crystal  symmetry  case  theory  remark  result  expt.
Ga3Al2N2Sb3  #160  -  PBEsol  without LO-TO splitting  maximum zone-center phonon frequency (no LO-TO splitting) 684 cm⁻¹  -
Ta3Si  #139  -  r2SCAN  -  average volume per atom 16.8 A^3/atom  -
β-InSe  -  +1% strain along [11-20], no Poisson relaxation  RS-DDH  -  calculated band-gap energy 1.19 eV  unstrained InSe (P63/mmc): band gap = 1.34 eV (single crystal, 17 K, optical absorption edge)
NiSnF6  #148  -3% uniaxial strain parallel to [0001]  r2SCAN  -  lowest Γ-point phonon frequency excluding acoustic modes (imaginary reported as negative) 134.6 cm⁻¹  -
Sb2O3  P21/c  -  rVV10  -  shortest bond length from O to its first coordination sphere 2.047 Å; maximum first-shell O–neighbour separation r_max 2.505 Å  -
Mo2CrMn3  #166  (0001) in-plane biaxial strain of +0.5%  r2SCAN  -  lattice strain perpendicular to the (0001) planes -0.490 %  -
BeCuAgGeS4  #82  -  PBEsol  -  calculated lowest direct bandgap 0.376 eV  -
ordered In0.5Ga0.5N  #156  under an applied pressure of 3 GPa  GFN1-xTB (tight binding)  -  average volume per atom 14.5 A^3/atom  -
ZrGeO4  #65  (001) in-plane biaxial strain of +0.75%  PBEsol  -  lowest Γ-point phonon frequency excluding acoustic modes (imaginary reported as negative) 131.9 cm⁻¹  -
Hf2Ru6C  Fm-3m  -  MACE-MPA-0 (machine-learned potential)  -  incompressibility 245 GPa  -
ordered Hg0.25Cd0.75S0.5Se0.5  #160  -  HSE06  -  crystallographic density D_x 5.773 g/cm³; average distance from each atom to its closest neighbor 2.591 Å; lattice parameter a 4.258 Å; c 41.76 Å; d_avg (Hg site to first-shell neighbours) 2.559 Å  -
Cr2Co  #227  (111) in-plane biaxial strain of -0.5%  PBEsol  doubtful: the average over energy may be far from the value at the Fermi level itself, and can even change the other way  average DOS within approximately ±0.2 eV of the Fermi level 1.072 states/eV per atom  -
ordered Pt5Sn0.5Ge0.5  #2  -  r2SCAN  without LO-TO splitting  maximum zone-center phonon frequency (no LO-TO splitting) 195 cm⁻¹  -
PtNi3Ge2  #99  -  PET-OMat-S (machine-learned potential)  -  C44 8.61 GPa; Poisson's ratio (Voigt–Reuss–Hill average) 0.432  -
BeCdO2  I-42d  at 3 GPa  r2SCAN  -  average volume per atom 10.2 A^3/atom  -
hexagonal LiO  #194  -1% uniaxial strain parallel to [11-20]  HSE06  -  calculated band-gap energy 4.21 eV  unstrained LiO (P63/mmc): optical gap = 3.0 eV (powder, 295 K, UV/Vis diffuse reflectance)